Computed values

gamma-Ge3N4 (Fd-3m); LDA; volume: 9.6 Å³ per atom
HfO6Pb2Sn (Pmm2); PBE; volume: 14.4 Å³ per atom
ordered Ba0.5Ca0.5FCl (Imma); PBE; volume: 21.5 Å³ per atom
SnGe2N4 (P21/m); LDA; volume: 13.2 Å³ per atom
ordered CdS0.2Te0.8 (Imm2); PET-MAD-S 1.6 (machine-learned potential); volume: 33.0 Å³ per atom
PdSn4 (Ccce); PBEsol; volume: 23.6 Å³ per atom [lab value: volume = 23.55 Å³/atom (diffraction)]
cooperite (PtS); revTPSS; volume: 18.6 Å³ per atom [lab value: volume = 18.36 Å³/atom (diffraction)]
CdHgZnTe3 (Imm2); SevenNet-l3i5 (machine-learned potential); volume: 34.2 Å³ per atom
BeZn (R-3m); MACE-MPA-0 (machine-learned potential); volume: 10.8 Å³ per atom
CGe3 (P63mc); PBEsol; volume: 17.1 Å³ per atom
ordered SnSe0.5S1.5 (P-3m1); PBE+D3(BJ); volume: 23.4 Å³ per atom
In2S2Se (C2); rev-vdW-DF2; volume: 24.1 Å³ per atom
Cl6Cs2Pd (Fm-3m); PBEsol; volume: 29.2 Å³ per atom
Ti3Co2PdGe3 (Amm2); SevenNet-0 (machine-learned potential); volume: 14.4 Å³ per atom
Ni2S2Tl (I4/mmm); PBEsol; volume: 17.3 Å³ per atom [lab value: volume = 18.36 Å³/atom (diffraction)]
AlGaO3 (R-3); SevenNet-l3i5 (machine-learned potential); volume: 9.4 Å³ per atom
AlGa7N8 (F-43m); PBE; volume: 11.6 Å³ per atom
Ge2N8Si3Zr (R-3m); revPBE; volume: 10.1 Å³ per atom
Cu4Fe2NiPt (Amm2); r²SCAN; volume: 12.2 Å³ per atom
ordered Al0.5Ga0.5F3 (R-3); PBE; volume: 12.1 Å³ per atom
CGeSi2 (P-4m2); GFN1-xTB (tight binding); volume: 16.3 Å³ per atom
tetragonal CaO3Ti; SevenNet-0 (machine-learned potential); volume: 11.5 Å³ per atom [lab value: volume = 11.76 Å³/atom (298 K, diffraction)]
AsMgPSi (I212121); PET-OMat-S (machine-learned potential); volume: 22.6 Å³ per atom
CoGe2Ni (Pmc21); PBE; volume: 13.5 Å³ per atom